Simulation summary

Li5InO4 [C2/m, No. 12] by vdW-DF-cx => V/N 11 Å^3/atom
Li2Be2PAs [P-6m2] by vdW-DF-cx => V/N 15 Å^3/atom
Ge3Si2C [P3m1, No. 156] by DFT (LDA) => V/N 18 Å^3/atom
GeS [P3m1], -1% biaxial strain in the (0001) plane by r2SCAN+rVV10 => V/N 23 Å^3/atom; vs measured: unstrained GeS (Pnma): volume = 20.48 Å³/atom (diffraction)
NiAlIn [F-43m, No. 216] by HISS => V/N 17 Å^3/atom
ordered AlAs0.4Sb0.6 [R-3m, No. 166], -3% biaxial strain in the (11-20) plane by DFT-PBEsol => V/N 20 Å^3/atom
Si3GeC6 [Cm], -1.5% biaxial strain in the (100) plane by DFT-PBEsol => V/N 10 Å^3/atom
CdIn2GeN4 [I-42m, No. 121] by vdW-DF2 => V/N 16 Å^3/atom